Simulation summary

CuAu-I ordered Ga₀.₅In₀.₅As [P4̄m2, tetragonal] (at 1.5 GPa) was studied in PBEsol, where its cell volume per atom equals 24.8 Å3/atom.

RuFe5Pt2 [Cmmm] was studied in WC, where its density of states within about 0.2 eV of the Fermi energy equals 1.390 states/eV per atom, its spin polarisation of the electronic states near the Fermi level equals -0.55 % and its largest local spin magnetic moment μ_spin equals 2.706 μ_B.

InAgPt₆ [P4/mmm, tetragonal] was studied in PBEsol, where its cell volume per atom equals 15.6 Å3/atom.

InSbNi₂O₆ [R3, rhombohedral] (-3% biaxial strain in the (0001) plane) was studied in PBE+U, where its largest local spin magnetic moment μ_spin equals 1.767 μ_B. In the lab, InSbNi2O6 (R3) shows an ordered moment of 1.89 μB (for Ni, at 1.7 K, by neutron diffraction, on a powder).

Within PBE, Fe2PtNi5 [P4/mmm] (+0.5% uniaxial strain along [001]) is found to have a density of states within about 0.2 eV of the Fermi energy of 0.740 states/eV per atom, a spin polarisation of the electronic states near the Fermi level of -60.00 % and a largest local spin magnetic moment μ_spin of 3.026 μ_B.

gold diantimonide [Fm3̄m, cubic] (on the lattice of AuGa2) was studied in LDA (VWN)+SOC, where its density of states within about 0.2 eV of the Fermi energy equals 0.414 states/eV per atom.

Within PBE, AlIn₅P₆ [Pm, monoclinic] is found to have a cell volume per atom of 25.4 Å3/atom.

Within HSE06@PBE, AgKBr₂ [P3̄m1, trigonal] (on the lattice of KAgCl2) is found to have a calculated Eg of 3.81 eV.

ordered In₁.₅Al₁.₅NAs₂ [P3m1, trigonal] was studied in PBEsol, where its ρ equals 4.999 g cm⁻³, its average nearest-neighbor distance equals 2.285 Å, its a equals 3.856 Å, its lattice parameter c equals 19.43 Å and its average distance from the As site to its 4 nearest neighbors equals 2.490 Å.

indium(II) telluride [P6̄m2, hexagonal] was studied in LDA (remark: without LO-TO splitting), where its highest optical phonon frequency at Γ equals 214 cm⁻¹.

Within PBE, rosiaite (lead metaantimonate) (+1% biaxial strain in the (11-20) plane) is found to have a ΔE vs. the undeformed cell of 1.209 meV/atom and an average in-plane stress (σxx + σyy)/2 (tensile > 0) of 1.427 GPa.

Within PET-OMat-S+D3(BJ) (machine-learned potential), WMo3S8 [Imm2] (+1.5% biaxial strain in the (010) plane) is found to have a cell volume per atom of 18.0 Å3/atom.